{"formula": "orthorhombic zirconium silicate (ZrSiO4)", "sg": "Ima2, no. 46", "xc": "MACE-MPA-0 (machine-learned potential)", "volume [Å³ per atom]": 26.1, "experiment": "ZrSiO4 (I41/amd): volume = 10.94 Å³/atom (diffraction)"}
{"formula": "rhombohedral yttrium orthoaluminate (YAlO3)", "sg": "R-3c, no. 167", "case": "+3.38% shear strain between [0001] and [1-100]", "xc": "DFT (PBEsol)", "energy relative to the unstrained cell [meV/atom]": 4.176, "shear stress [GPa]": 3.951}
{"formula": "orthorhombic GeBi2SeTe3", "sg": "Imm2, no. 44", "case": "at 3 GPa", "xc": "DFT (r2SCAN)", "remark": "doubtful: the gap is so narrow that the bands may be crossed or inverted", "theoretical smallest direct gap [eV]": 0.101}
{"formula": "rhombohedral CrCdSe2", "sg": "R3m, no. 160", "case": "-1% uniaxial strain along [11-20]", "xc": "DFT (PBE)", "net moment [μB per atom]": 1.00}
{"formula": "β-tin germanium", "xc": "DFT (PBE)", "volume [Å³ per atom]": 19.3, "experiment": "Ge (Fd-3m): volume = 22.63 Å³/atom (diffraction)"}
{"formula": "rhombohedral AlBiO3", "sg": "R3c, no. 161", "case": "on the lattice of BiRuO3", "xc": "LDA (VWN)", "theoretical band gap [eV]": 2.60}
{"formula": "h-boron nitride", "case": "+0.75% uniaxial strain along [0001]", "xc": "DFT-LDA", "volume [Å³ per atom]": 8.6, "experiment": "unstrained BN (P63/mmc): volume = 9.04 Å³/atom (diffraction)"}
{"formula": "orthorhombic NiCoW2", "sg": "Pmmm, no. 47", "case": "+2.25% biaxial strain in the (001) plane", "xc": "revTPSS", "theoretical band gap [eV]": 0.00}
{"formula": "orthorhombic TiTa2CN2", "sg": "Amm2, no. 38", "xc": "rev-vdW-DF2", "density of states within about 0.2 eV of the Fermi level [states/eV per atom]": 0.473}
{"formula": "delta1-molybdenum mononitride", "case": "+2.4% biaxial strain in the (0001) plane", "xc": "vdW-DF-cx", "volume [Å³ per atom]": 10.3, "experiment": "unstrained MoN (P63mc): volume = 10.01 Å³/atom (diffraction)"}
{"formula": "LuLaTe6", "sg": "Amm2", "case": "-1.2% uniaxial strain along [100]", "xc": "PBE+D3(BJ)", "volume [Å³ per atom]": 29.6}
{"formula": "SnZr3S8", "case": "sheet", "xc": "DFT (PBE)", "work function [eV]": 6.51}
{"formula": "hexagonal magnesium sulfide (MgS)", "sg": "P63mc, no. 186", "case": "-2% biaxial strain in the (0001) plane", "xc": "PBE+D3(BJ)", "volume [Å³ per atom]": 21.7, "experiment": "unstrained MgS (Fm-3m): volume = 17.61 Å³/atom (diffraction)"}
{"formula": "rhombohedral MnHgTe2", "sg": "R3m, no. 160", "xc": "PET-OMat-S (machine-learned potential)", "remark": "not the ground state", "energy of formation [eV per atom]": -0.13}
{"formula": "tetragonal Zr2TiHfO8", "sg": "I-42m, no. 121", "xc": "DFT (PBEsol)", "volume [Å³ per atom]": 10.9}
{"formula": "trigonal In3Cu2Au", "sg": "P-3m1, no. 164", "xc": "PET-OMat-S (machine-learned potential)", "remark": "without LO-TO splitting", "top optical phonon [cm⁻¹]": 226}
{"formula": "GeSiP2O", "sg": "Cc", "xc": "DFT (PBEsol)", "lowest optical phonon at the zone centre (negative if imaginary) [cm⁻¹]": 80.80, "mean electronic relative permittivity": 9.130, "long-wavelength refractive index (mean over directions)": 3.022}
{"formula": "pyrochlore bismuth stannate", "sg": "Fd-3m, no. 227", "case": "-2% uniaxial strain along [001]", "xc": "MACE-MPA-0 (machine-learned potential)", "volume [Å³ per atom]": 13.8}
{"formula": "orthorhombic VTi2TaSi4", "sg": "Pmm2, no. 25", "case": "at 8 GPa", "xc": "DFT (PBEsol)", "longest distance from Si to its first shell of neighbours [Å]": 2.845, "change in volume [%]": -4.576}
{"formula": "tetragonal Pd2CaAs2", "sg": "I4/mmm, no. 139", "case": "-1.5% biaxial strain in the (001) plane", "xc": "DFT (r2SCAN)", "lowest optical phonon at the zone centre (negative if imaginary) [cm⁻¹]": 60.90}
{"formula": "monoclinic AlIn4N2As3", "sg": "C2, no. 5", "xc": "DFT (PBE)", "remark": "doubtful: it includes the strain energy of another functional's geometry", "energy of formation [eV per atom]": -0.13}
{"formula": "rhombohedral Nb2Ta2TiN5", "sg": "R3m, no. 160", "xc": "revPBE", "density of states within about 0.2 eV of the Fermi level [states/eV per atom]": 0.458}
{"formula": "K4Pd3AuPb4", "sg": "C222", "xc": "DFT (PBEsol)", "density [g/cm³]": 8.114, "mean distance to the nearest neighbour [Å]": 2.924, "lattice constant a [Å]": 9.314, "lattice constant b [Å]": 11.60, "lattice constant c [Å]": 5.686, "mean distance from the K site to its 15 nearest neighbours [Å]": 3.581}
{"formula": "rhombohedral VNbTi2N4", "sg": "R3m, no. 160", "case": "+3% biaxial strain in the (10-10) plane", "xc": "DFT (PBEsol)", "strain normal to the (10-10) plane [%]": -2.247}